DFT results

Crystal; Space group; Case; Functional; Result; experiment
fluorite-type CoSi2; Fm-3m; -3% biaxial strain in the (001) plane; AM05; cell volume per atom 12 Å3/atom; unstrained CoSi2 (Fm-3m): volume = 12.87 Å³/atom (diffraction)
Sn4S2SeTe; Pm; -0.5% biaxial strain in the (100) plane; rev-vdW-DF2; "hole conductivity effective mass (directional harmonic mean) 0.590 m₀; E(ε) − E(0) 0.220 meV per atom; average in-plane stress (σxx + σyy)/2 (tensile > 0) -0.234 GPa"; -
Cd2TeS; P4/mmm; -; DFT (PBEsol); "average DOS within approximately ±0.2 eV of the Fermi level 0.226 states/eV per atom; ⟨vF⟩ 5.075 10⁵ m/s; VRH shear modulus G 31.95 GPa; VRH Young's modulus 83.02 GPa; single-crystal elastic constant C11 108.4 GPa; single-crystal elastic constant C12 63.08 GPa"; -
Sn2AuCo2Cu; P-3m1; -; DFT (PBE); average DOS within approximately ±0.2 eV of the Fermi level 0.735 states/eV per atom; -
CoNa5SO2; P4/mmm; -; revTPSS; net magnetic moment μ 0.2 μB/atom; -
SnTiS3Se; P3m1; at 6 GPa; PBE+D3(BJ); cell volume per atom 19 Å3/atom; -
AlGaSb2; R3m; -; HSE06@PBE; calculated bandgap 0.6 eV; -
CuCrSeTe; P3m1; uniaxial strain ∥ [0001]: -1.6%; DFT-LDA; "average DOS within approximately ±0.2 eV of the Fermi level 0.252 states/eV per atom; ⟨vF⟩ 3.599 10⁵ m/s; spin polarization around the Fermi energy 64.52 %; max. atomic spin moment ms 3.209 μB"; -